With DFT (PBEsol), we obtain for WMoSi2C4 (space group P3m1) (+2% uniaxial strain along [0001]) (remark: without LO-TO splitting) a highest Γ-point phonon frequency of 790 1/cm.
Calculations on LaSn2Sb (space group P4/mmm) with MACE-MPA-0 (machine-learned potential) (remark: without LO-TO splitting) yield a highest Γ-point phonon frequency of 116 1/cm.
Calculations on cubic CuPd2In (space group Fm-3m, No. 225) (lattice parameters set to HfPd2In values) with optB88-vdW (remark: without LO-TO splitting) yield a highest Γ-point phonon frequency of 135 1/cm.
With N12, we obtain for Ga2InAsSb2 (space group Imm2) (+1.5% uniaxial strain along [001]) (remark: without LO-TO splitting) a highest Γ-point phonon frequency of 227 1/cm.
With MACE-MPA-0 (machine-learned potential), we obtain for tetragonal Cr3MnIn2 (space group P4mm, No. 99) (remark: without LO-TO splitting) a highest Γ-point phonon frequency of 225 1/cm.
With r2SCAN+D3(BJ), we obtain for SnS2 (space group Ibam) (remark: without LO-TO splitting) a highest Γ-point phonon frequency of 402 1/cm. Experiment gives SnS2 (P-3m1) a highest zone-centre phonon of 339 cm⁻¹ (single crystal, room-temperature far-infrared reflectivity).
Calculations on orthorhombic SrAg2GaSn (space group Imm2, No. 44) with PET-MAD-S 1.6 (machine-learned potential) (remark: without LO-TO splitting) yield a highest Γ-point phonon frequency of 199 1/cm.
Calculations on hexagonal Ni3Ge (space group P63/mmc, No. 194) with DFT (r2SCAN) (remark: without LO-TO splitting) yield a highest Γ-point phonon frequency of 302 1/cm.
Calculations on Ga3Al2AsSb4 (space group Imm2) (-1.5% uniaxial strain along [010]) with hybrid DFT (HSE06) (remark: without LO-TO splitting) yield a highest Γ-point phonon frequency of 354 1/cm.
With PET-OMat-S (machine-learned potential), we obtain for monoclinic ordered HgS0.4Se0.2Te0.4 (space group C2/m, No. 12) (remark: without LO-TO splitting) a highest Γ-point phonon frequency of 193 1/cm.
Calculations on tetragonal MnFe2ZnN (space group P4/mmm, No. 123) (+2% biaxial strain parallel to (110), zero out-of-plane strain) with DFT (PBEsol) (remark: without LO-TO splitting) yield a highest Γ-point phonon frequency of 546 1/cm.
Calculations on tetragonal CeFe2Si2 (space group I4/mmm, No. 139) with DFT (PBEsol) (remark: without LO-TO splitting) yield a highest Γ-point phonon frequency of 431 1/cm.
Calculations on BaCaPtAl (space group R3m) with DFT (PBEsol) (remark: without LO-TO splitting) yield a highest Γ-point phonon frequency of 303 1/cm.
With MACE-MPA-0 (machine-learned potential), we obtain for rhombohedral ordered In0.25Ga0.75P0.5As0.5 (space group R3m, No. 160) (sheared by +2.25% between the [0001] and [1-100] axes) (remark: without LO-TO splitting) a highest Γ-point phonon frequency of 342 1/cm.
Calculations on KRbLi2ZrTe4 (space group P2) with DFT (PBEsol) (remark: without LO-TO splitting) yield a highest Γ-point phonon frequency of 372 1/cm.
Calculations on orthorhombic NbZrCN (space group Pmm2, No. 25) with PET-OMat-S (machine-learned potential) (remark: without LO-TO splitting) yield a highest Γ-point phonon frequency of 695 1/cm.
Calculations on orthorhombic Mo2RhAg (space group Pmmm, No. 47) with DFT (PBEsol) (remark: without LO-TO splitting) yield a highest Γ-point phonon frequency of 234 1/cm.
Calculations on cubic Sr2Ge (space group Fm-3m, No. 225) with PET-OMat-S (machine-learned potential) (remark: without LO-TO splitting) yield a highest Γ-point phonon frequency of 119 1/cm.
Calculations on trigonal Sc3As2S (space group P-3m1, No. 164) (+3.6% biaxial strain parallel to (0001)) with HSE12 (remark: without LO-TO splitting) yield a highest Γ-point phonon frequency of 274 1/cm.
With MACE-MPA-0 (machine-learned potential), we obtain for tetragonal BaSrCa2P2O (space group I4mm, No. 107) (remark: without LO-TO splitting) a highest Γ-point phonon frequency of 378 1/cm.
With hybrid DFT (HSE06), we obtain for tetragonal Mg2ZrPt3 (space group P4/mmm, No. 123) (remark: without LO-TO splitting) a highest Γ-point phonon frequency of 320 1/cm.
With MACE-MPA-0 (machine-learned potential), we obtain for rhombohedral BaYTe2 (space group R-3m, No. 166) (remark: without LO-TO splitting) a highest Γ-point phonon frequency of 129 1/cm.
With r2SCAN+D3(BJ), we obtain for vacancy-ordered double perovskite Cs2HfBr6 (input cell with Fm-3m symmetry) (remark: without LO-TO splitting) a highest Γ-point phonon frequency of 203 1/cm.
Calculations on Ag2ZnGeTe4 (space group I-4) (+3.6% shear strain between [100] and [001]) with DFT (r2SCAN) (remark: without LO-TO splitting) yield a highest Γ-point phonon frequency of 216 1/cm.
With MACE-MPA-0 (machine-learned potential), we obtain for InAl2BAs4 (space group R3m) (remark: without LO-TO splitting) a highest Γ-point phonon frequency of 451 1/cm.
With DFT (PBEsol), we obtain for tetragonal ordered BeS0.5Se0.5 (space group I-42d, No. 122) (under an applied pressure of 16 GPa) (remark: without LO-TO splitting) a highest Γ-point phonon frequency of 732 1/cm.
With DFT (r2SCAN), we obtain for trigonal LaScCu2O4 (space group P-3m1, No. 164) (remark: without LO-TO splitting) a highest Γ-point phonon frequency of 725 1/cm.
With r2SCAN+rVV10, we obtain for trigonal NiRe2O8 (space group P-3m1, No. 164) (remark: without LO-TO splitting) a highest Γ-point phonon frequency of 1043 1/cm.
With DFT (PBEsol), we obtain for orthorhombic RbTe (space group Pbam, No. 55) (remark: without LO-TO splitting) a highest Γ-point phonon frequency of 157 1/cm.
Calculations on orthorhombic YScN2 (space group Pmmn, No. 59) (+1.5% biaxial strain parallel to (001)) with PET-OMat-S+D3(BJ) (machine-learned potential) (remark: without LO-TO splitting) yield a highest Γ-point phonon frequency of 571 1/cm.
Calculations on orthorhombic Sc2TiN3 (space group Immm, No. 71) with DFT (PBEsol) (remark: without LO-TO splitting) yield a highest Γ-point phonon frequency of 592 1/cm.
With rVV10, we obtain for HfS3 (space group P21/m) (+3% uniaxial strain along [010]) (remark: without LO-TO splitting) a highest Γ-point phonon frequency of 493 1/cm. Experimentally, unstrained HfS3 (P21/m) has a highest zone-centre phonon of 527 cm⁻¹ (298 K, Ag mode, Raman).